Calculated properties

intermetallic Mg₃Al₄ (C2/m, #12) by PET-MAD-S 1.6 (machine-learned potential) -> volume 18.4 Å³ per atom
hexagonal-diamond Ge (P6₃/mmc, #194) by DFT-LDA -> volume 22.6 Å³ per atom; vs observed: Ge (Fd-3m): volume 22.64 Å³/atom (298 K, diffraction)